{"formula": "Mn2Co2Al7", "sg": "C2/m", "case": "under biaxial strain of -1% in the (001) plane", "xc": "PBEsol", "remark": "doubtful: this method may have relaxed the cell to another structure than the given one", "magnetic moment [μB/atom]": 0.01}
{"formula": "Ni5Al6", "sg": "Immm", "case": "under biaxial strain of +2% in the (001) plane", "xc": "r2SCAN", "volume [Å³/atom]": 12.8}
{"formula": "Ga2ScAlO6", "sg": "C2/m", "xc": "SevenNet-0+D3(BJ) (machine-learned potential)", "volume [Å³/atom]": 10.2}
{"formula": "perovskite-type SmRh3B", "xc": "PBEsol+DMFT", "largest lasting moment of a d shell in the paramagnet [μB]": 0.106, "largest instantaneous moment of a d shell [μB]": 1.223, "mass enhancement of the quasiparticles": 1.186}
{"formula": "AgInSTe", "sg": "R3m", "xc": "PET-OMat-S (machine-learned potential)", "remark": "without LO-TO splitting", "highest zone-center phonon [cm-1]": 197}
{"formula": "CaCo2Sn2", "sg": "I4/mmm", "xc": "HSE06", "elastic constant C33 [GPa]": 143.7, "elastic constant C44 [GPa]": 36.47, "Poisson's ratio (Hill average)": 0.279, "longitudinal speed of sound in a polycrystal [km/s]": 4.657, "transverse speed of sound in a polycrystal [km/s]": 2.577, "elastic Debye temperature [K]": 316.8}
{"formula": "AlZrSc5Sn", "sg": "Amm2", "xc": "PBEsol", "volume [Å³/atom]": 21.3}
{"formula": "C34H26", "sg": "P-1", "xc": "r2SCAN+D3(BJ)", "remark": "doubtful: the cell isn't fully relaxed; without LO-TO splitting", "highest zone-center phonon [cm-1]": 3198}
{"formula": "RbNaAg2Te2", "sg": "P-3m1", "xc": "TASK", "hole mass (harmonic mean over directions) [m_e]": 0.256}
{"formula": "VClBr3", "sg": "Pmn21", "case": "pressurized to 2 GPa", "xc": "OFR2", "magnetic moment [μB/atom]": 0.20}
{"formula": "MnAgGa2Te4", "sg": "I-42m", "xc": "LDA", "magnetic moment [μB/atom]": 0.51}
{"formula": "MoPt2", "sg": "Immm", "case": "pressurized to 4 GPa", "xc": "PET-OMAD-S (machine-learned potential)", "volume [Å³/atom]": 14.7, "measured": "MoPt2 (Immm) at ambient pressure: volume = 15.06 Å³/atom (diffraction)"}
{"formula": "CoPt12Pd3", "sg": "P4/mmm", "xc": "SOGGA", "density of states within about 0.4 eV of the Fermi level [states/eV per atom]": 1.424, "spin polarisation near the Fermi level [%]": -11.88, "largest spin moment on one atom [μB]": 2.068}
{"formula": "CaZrN2", "sg": "I41/amd", "xc": "HSEsol", "calculated smallest direct gap [eV]": 0.827}
{"formula": "Ac2HfN2S2", "sg": "I4/mmm", "case": "+3% uniaxial strain along [001], other dimensions held", "xc": "PBEsol", "hole mass (harmonic mean over directions) [m_e]": 0.345, "energy relative to the unstrained cell [meV/atom]": 8.352, "uniaxial stress, positive in tension [GPa]": 4.272}
{"formula": "CuBiS2", "sg": "R-3m", "xc": "PBEsol", "formation energy [eV/atom]": -0.22, "measured": "CuBiS2 (Pnma): formation enthalpy = -138.2 kJ/mol (298 K, EMF)"}
{"formula": "LuScTa2N4O2", "sg": "Fmm2", "xc": "r2SCAN", "remark": "doubtful", "electron effective mass [m_e]": 0.59}
{"formula": "Tl2Se", "sg": "P-3m1", "xc": "r2SCAN", "volume [Å³/atom]": 33.3}
{"formula": "MoWTiHf2N5", "sg": "Imm2", "xc": "PBEsol", "density of states within about 0.2 eV of the Fermi level [states/eV per atom]": 0.361}
{"formula": "Ni5FeCo4", "sg": "P4/mmm", "xc": "PBEsol", "density [g/cm³]": 9.105, "mean distance to the nearest neighbour [Å]": 2.411, "lattice constant a [Å]": 2.922, "lattice constant c [Å]": 12.50, "mean distance from the Ni site to its first shell of neighbours [Å]": 2.500}
{"formula": "TiNi3SiGe", "sg": "P-6m2", "xc": "mBEEF", "remark": "doubtful: it includes the strain energy of another functional's geometry", "formation energy [eV/atom]": -0.24}
{"formula": "Ag3AsS3Te", "sg": "R3m", "xc": "PBEsol", "calculated smallest direct gap [eV]": 0.366}
{"formula": "SrCu2CdSb2", "sg": "P-3m1", "xc": "r2SCAN", "density [g/cm³]": 6.915, "mean distance to the nearest neighbour [Å]": 2.795, "lattice constant a [Å]": 4.453, "lattice constant c [Å]": 7.979, "mean distance from the Cd site to its 12 nearest neighbours [Å]": 3.027}
{"formula": "TaNbCN", "sg": "C2/m", "xc": "r2SCAN", "density [g/cm³]": 11.26, "mean distance to the nearest neighbour [Å]": 2.190, "lattice constant a [Å]": 10.46, "lattice constant b [Å]": 3.150, "lattice constant c [Å]": 5.454, "β of the conventional cell [°]": 100.1}
{"formula": "MgZn3Cd2S2Se4", "sg": "Cm", "xc": "TM", "calculated band gap [eV]": 1.34}
{"formula": "Pb4CdSe2Te3", "sg": "R3m", "xc": "WC", "electron effective mass [m_e]": 0.16}
{"formula": "NbWMn4", "sg": "P-3m1", "xc": "BLYP", "volume [Å³/atom]": 13.2}
{"formula": "PdCrO4", "sg": "Cmmm", "case": "up-up-down spin configuration", "xc": "HSE06", "largest spin moment on one atom [μB]": 1.947}
{"formula": "ordered Hf0.2Zr0.8N", "sg": "I4/mmm", "case": "under biaxial strain of +2.4% in the (001) plane", "xc": "LDA", "volume [Å³/atom]": 12.0}
{"formula": "CdSnS", "sg": "P3m1", "xc": "PBEsol", "volume [Å³/atom]": 22.7}
{"formula": "BaCaMnO4", "sg": "I4mm", "case": "+0.5% uniaxial strain along [001]", "xc": "PBEsol", "remark": "doubtful", "electron effective mass [m_e]": 0.40}
{"formula": "Ru9Ni", "sg": "P-6m2", "xc": "GFN1-xTB (tight binding)", "elastic constant C44 [GPa]": 41.15, "Poisson's ratio (Hill average)": 0.300, "longitudinal speed of sound in a polycrystal [km/s]": 4.973, "transverse speed of sound in a polycrystal [km/s]": 2.656, "elastic Debye temperature [K]": 366.7}